r2SCAN+rVV10 gives ruthenium diboride (Pmmn, orthorhombic) a volume per atom of 8.9 A^3/atom. In the lab, it shows a volume of 8.97 Å³/atom (diffraction).
r²SCAN gives c-silicon a volume per atom of 20.2 A^3/atom. In the lab, it shows a volume of 20.02 Å³/atom (298 K, diffraction).